First-principles data

When antiperovskite SnCa3O is calculated with PBEsol (remark: doubtful), the lowest zone-center optical phonon frequency (negative if imaginary) is 115.6 cm-1.
Experiment gives In0.80Ga0.20N (alloy, P63mc) a thermal conductivity of 5.1 W/(m K) (film, 302 nm, 295 K, time-domain thermoreflectance). We ran r2SCAN on GaIn4N5 in I-4, no. 82 and found that its lowest zone-center optical phonon frequency (negative if imaginary) is 124.3 cm-1, its direction-averaged lattice contribution to the thermal conductivity at 300 K is 56.33 W/m·K, its in-plane (⊥ c) lattice thermal conductivity at 300 K is 56.66 W/m·K, its κL along the c axis at 300 K is 55.69 W/m·K and its directionally averaged lattice thermal conductivity at 300 K without isotope scattering is 57.03 W/m·K.
When HgLiBr3 in C2/m, no. 12 is calculated with r2SCAN+D3(BJ), the lowest zone-center optical phonon frequency (negative if imaginary) is 11.39 cm-1.
We ran PET-OMat-S (machine-learned potential) on TiNbAl2 in P4/mmm and found that its lowest zone-center optical phonon frequency (negative if imaginary) is 233.4 cm-1.
When AuBa2 in P-3m1, no. 164 is calculated with optB86b-vdW, the lowest zone-center optical phonon frequency (negative if imaginary) is 61.44 cm-1.
We ran EAM (force field) on AgAu5 in Cmmm, no. 65 (uniaxial strain ∥ [010]: +1%) and found that its lowest zone-center optical phonon frequency (negative if imaginary) is 69.50 cm-1.
When Pd2Rb3KH4 in Amm2, no. 38 is calculated with HSE06, the lowest zone-center optical phonon frequency (negative if imaginary) is 42.40 cm-1.
We ran PBEsol on Sn2Hf in Cmcm, no. 63 and found that its lowest zone-center optical phonon frequency (negative if imaginary) is 60.74 cm-1.
We ran PBEsol on GaB2N2P in I-4m2 (+1.2% biaxial strain in the (001) plane) and found that its lowest zone-center optical phonon frequency (negative if imaginary) is 219.2 cm-1, its direction-averaged lattice contribution to the thermal conductivity at 300 K is 30.56 W/m·K, its in-plane (⊥ c) lattice thermal conductivity at 300 K is 36.04 W/m·K and its directionally averaged lattice thermal conductivity at 300 K without isotope scattering is 31.95 W/m·K.
When β-Al2SrO4 in P6_322, no. 182 (in the unit cell of BaAl2O4) is calculated with MACE-MPA-0 (machine-learned potential), the lowest zone-center optical phonon frequency (negative if imaginary) is -99.70 cm-1.
When B20 CoSi in P213 (+3% uniaxial strain along [111]) is calculated with r2SCAN, the lowest zone-center optical phonon frequency (negative if imaginary) is 193.7 cm-1.
When In4GaAs5 in Imm2 is calculated with r2SCAN, the lowest zone-center optical phonon frequency (negative if imaginary) is 47.62 cm-1.